* InGaAsSb [Pmm2], in the unit cell of InGaPSb: PBE lowest zone-center optical phonon frequency (negative if imaginary) 41.12 cm^-1
* Cu2Al3 [P-3m1], -0.8% biaxial strain parallel to (0001): PBE calculated energy band gap 0.00 eV
* 6H-SiC, -1% biaxial strain parallel to (0001): GFN1-xTB (tight binding) calculated energy band gap 2.22 eV; vs measured: unstrained SiC (α (mainly 6H), P63mc): band gap 2.86 eV (298 K)
* PdCrO2 [C2/m], -1.5% uniaxial strain parallel to [010]: PET-OMat-S (machine-learned potential) (remark: doubtful: it relaxed to a cell whose proportions differ from the given one's by over 8%) total energy per atom referenced to zero strain 1.583 meV per atom, uniaxial stress (tension positive) -2.889 GPa
* KO3Br [R3m], +1.6% uniaxial strain parallel to [1-100]: PBE lowest zone-center optical phonon frequency (negative if imaginary) 66.99 cm^-1, average ε∞ 2.710, directionally averaged long-wavelength refractive index 1.646; vs measured: unstrained KO3Br (trigonal, R3m): refractive index 1.599 (at 589 nm, along c)
* WN [F-43m]: WC mean density of states in a window of roughly ±0.2 eV centred on EF 0.916 states/eV per atom, average vF 4.869 10⁵ m/s
* Ti3CrW2N6 [P-6]: PBEsol E_form -1.08 eV/atom
* BeLu2P2S [P-6m2]: PET-MAD-S 1.6+D3(BJ) (machine-learned potential) lowest zone-center optical phonon frequency (negative if imaginary) 30.85 cm^-1
* Ti3SeS2 [P-6m2], +1% uniaxial strain parallel to [0001]: rSCAN (remark: doubtful) mean density of states in a window of roughly ±0.2 eV centred on EF 0.182 states/eV per atom
* Co5AgF12 [Cmmm]: PBE+U unit-cell parameter a 6.755 Å, cell parameter along the b axis 6.780 Å, c 9.852 Å
* BiTeCl [P63mc], -1% biaxial strain parallel to (0001): PBE+D3(BJ) calculated minimum direct band gap 1.295 eV; vs measured: BiTeCl (P63mc): band gap 0.77 eV (an absorption edge that doping may raise slightly, at 5 K, by infrared transmission, on thin flakes)
* Mn2Ni5 [Immm]: MACE-MPA-0 (machine-learned potential) G_Hill 76.80 GPa, Young's modulus (Voigt–Reuss–Hill average) 196.9 GPa, isotropic Poisson ratio (VRH) 0.282, longitudinal wave velocity of the polycrystalline aggregate 5.516 km s⁻¹, polycrystalline transverse sound velocity 3.040 km s⁻¹, ΘD (elastic) 446.7 K
* Fe [Fm-3m]: rev-vdW-DF2 (remark: doubtful) mean density of states in a window of roughly ±0.2 eV centred on EF 1.644 states/eV per atom, average vF 3.726 10⁵ m/s
* PdBr2 [C2/c], [001], [010] shear strain component = +3.6%: PBE+D3(BJ) (remark: without LO-TO splitting) highest optical phonon frequency at Γ 260 cm^-1
* Ga3NPAs [P3m1]: PET-MAD-S 1.6 (machine-learned potential) bulk elastic modulus 92 GPa
* GaP, +1.2% biaxial strain parallel to (001): PBE (remark: without LO-TO splitting) highest optical phonon frequency at Γ 338 cm^-1; vs measured: unstrained GaP (zinc blende, F-43m): highest zone-centre phonon 367 cm⁻¹ (Raman spectroscopy)
* ScAlN2 [R-3m]: GW (G₀W₀@PBE) calculated minimum direct band gap 3.865 eV
* anatase (TiO2), +2% uniaxial strain parallel to [110]: PBEsol unit-cell parameter a 3.788 Å, c 9.466 Å, ρ 3.907 g/cm3, average nearest-neighbour interatomic distance 1.934 Å, distance from oxygen to the closest atom in its first coordination shell 1.934 Å, distance from O to its farthest first-shell neighbor 1.974 Å; vs measured: unstrained TiO2 (anatase, I41/amd): a = 3.785, c = 9.513 Å (powder, diffraction database), density 3.87 g/cm³
* cubic perovskite KMgF3 [Pm-3m]: MACE-MPA-0 (machine-learned potential) average volume per atom 13.3 Å³/atom; vs measured: volume 12.70 Å³/atom (diffraction)
* Co2AlBi [P21], +1% [010] uniaxial strain, lateral dimensions fixed: PBE (remark: doubtful) mean density of states in a window of roughly ±0.2 eV centred on EF 0.615 states/eV per atom
* orthorhombic FeS2, -2% biaxial strain parallel to (001): PBE electron effective mass 1.48 m0
* MnB2 [P6/mmm]: LDA (remark: not the ground state) mean density of states in a window of roughly ±0.2 eV centred on EF 0.346 states/eV per atom, average vF 4.595 10⁵ m/s, spin polarisation near the Fermi level -2.15 %, largest local magnetic moment (spin contribution) 1.708 μB; vs measured: ordered moment 2.6 μB (for Mn, by neutron diffraction)
* GaAlSb2 [C2/m], -2% biaxial strain parallel to (001): r2SCAN calculated energy band gap 0.00 eV
* PtSTe [P21/m]: WC mean density of states in a window of roughly ±0.4 eV centred on EF 0.299 states/eV per atom
* SbTe [Fm-3m]: PBEsol ρ 6.826 g/cm3, average nearest-neighbour interatomic distance 3.119 Å, unit-cell parameter a 6.237 Å, minimum pair distance r_min around Sb sites 3.119 Å
* Ge3Si [P3m1]: SevenNet-0 (machine-learned potential) average volume per atom 22.7 Å³/atom
* Mg2CdZnO4 [P3m1], P3m1-ordered, unlike-pair fraction 20%: PET-OMat-S (machine-learned potential) energy per atom referenced to the P3m1-ordered phase with 40% unlike pairs 4.262 meV per atom
* LaAgOS [I-4m2], in the unit cell of ErAgOS: HSE06 calculated minimum direct band gap 2.026 eV
* RhPt2 [P-3m1], +1.5% biaxial strain in the (0001) plane: revPBE mean density of states in a window of roughly ±0.2 eV centred on EF 1.895 states/eV per atom, average vF 3.525 10⁵ m/s
* FeCo2Ni [P4/mmm], +0.5% biaxial strain in the (100) plane: PET-OMat-S (machine-learned potential) average volume per atom 11.1 Å³/atom
* MgFeO3 [R-3], +3% biaxial strain parallel to (0001): PBE mean density of states in a window of roughly ±0.2 eV centred on EF 0.602 states/eV per atom, spin polarisation near the Fermi level -100 %, largest local magnetic moment (spin contribution) 1.724 μB, total energy per atom referenced to zero strain 18.02 meV per atom, average in-plane stress (tensile positive) 9.853 GPa
* PdPt3Ni4Si8 [Pm]: PBE mean density of states in a window of roughly ±0.4 eV centred on EF 0.299 states/eV per atom